Simulation summary

| Crystal | Space group | System | Functional | Remark | Result | observed |
|---|---|---|---|---|---|---|
| Be₈BiGe₈P₁₅ | P1, No. 1 | (100) surface plane | r²SCAN | may be polar | surface energy 0.98 J/m² | - |
| AlO₃V | R-3, No. 148 | - | r²SCAN+U+rVV10 | the magnetic order is undecided | largest atomic moment 1.48 μB; magnetisation 0.00 T | - |
| SbSe₂ | C2/m, No. 12 | - | r²SCAN+rVV10 | - | magnetic moment 0.00 μB per atom | - |
| YSc7V7O28(NO4) | Fmm2 | - | HSE | - | formation energy -2.81 eV per atom | - |
| AsC₂Ta₄ | P6₃/mmc, No. 194 | - | GGA-PBEsol | - | bulk modulus 252 GPa | - |
| orthorhombic GeS | Pnma | - | r²SCAN+rVV10 | - | volume 20.9 Å³ per atom | volume 20.54 Å³/atom (diffraction) |
| SSiTi | I4/mmm, No. 139 | - | r²SCAN | - | volume 15.0 Å³ per atom | - |
| Gd₃O₇Sb | Cmcm, No. 63 | - | r²SCAN | - | mean surface energy of the equilibrium shape 1.18 J/m²; share of the equilibrium shape on its main form of face 56 %; flatness of the equilibrium shape 1.12; elongation of the equilibrium shape 1.19; sphericity of the equilibrium shape 0.87; formation energy of a 5 nm particle -3.017 eV per atom | - |